1. MgCd$_{3}$Se$_{2}$Te$_{2}$ (No. 156): r2SCAN G$_{H}$ 14.03 GPa, Hill-averaged Young's modulus 38.09 GPa, second-order elastic constant C$_{11}$ 64.42 GPa, second-order elastic constant C$_{12}$ 36.79 GPa, second-order elastic constant C$_{13}$ 31.14 GPa
2. C14H24Si2 (C2/m), at 0.5 GPa: HSE06+D3 (remark: doubtful) electron effective mass m* 2.39 m0
3. VWMoPd (No. 99), ordering with P4mm symmetry, 29% of pairs unlike: HISS electronic density of states near the Fermi level (within about 0.4 eV) 0.459 states/eV per atom
4. tetragonal UPd5Al2 (I4/mmm), (110) in-plane biaxial strain of +1.5%: PBEsol ε$_{⊥}$ (normal to the (110) plane) -1.588 %
5. PbGeSeO$_{6}$ (No. 149), fixed PbGeTeO$_{6}$ cell: PBEsol G$_{H}$ 48.86 GPa, Hill-averaged Young's modulus 122.9 GPa, second-order elastic constant C$_{11}$ 206.7 GPa, second-order elastic constant C$_{12}$ 73.54 GPa, second-order elastic constant C$_{13}$ 37.01 GPa
6. Ge$_{2}$Bi$_{2}$Se$_{5}$, two-dimensional crystal, under an in-plane biaxial strain of +0.5%: TPSS harmonic average of the effective mass of holes over crystal directions 0.955 m0, strain energy 0.347 meV atom⁻¹, mean normal membrane stress (tension positive) 0.695 N/m
7. Ta2CN (P3m1): PBEsol electronic density of states near the Fermi level (within about 0.2 eV) 0.610 states/eV per atom, avg. Fermi velocity v$_{F}$ 3.605 10⁵ m/s
8. L10 PtMn, uniaxially strained by +2.25% along [100]: SevenNet-l3i5 (machine-learned potential) strain energy 1.223 meV atom⁻¹, stress along the uniaxial loading direction (positive for tension) 1.020 GPa
9. β-Ti: rev-vdW-DF2 atomic volume 17 Å³ per atom [observed: volume 17.68 Å³/atom (298 K, diffraction)]
10. Zr3NbAl2C2 (P3m1), -1% biaxial strain in the (0001) plane: r2SCAN electronic density of states near the Fermi level (within about 0.2 eV) 0.353 states/eV per atom, strain energy 2.946 meV atom⁻¹, average of the two in-plane principal stresses (tension taken as positive) -2.941 GPa
11. LaYIr$_{2}$Zn (No. 59), under 3 GPa: BEEF-vdW atomic volume 21 Å³ per atom
12. HfZrB (No. 10), +1.6% equibiaxial strain in (001): v2-sregTM electronic density of states near the Fermi level (within about 0.4 eV) 0.609 states/eV per atom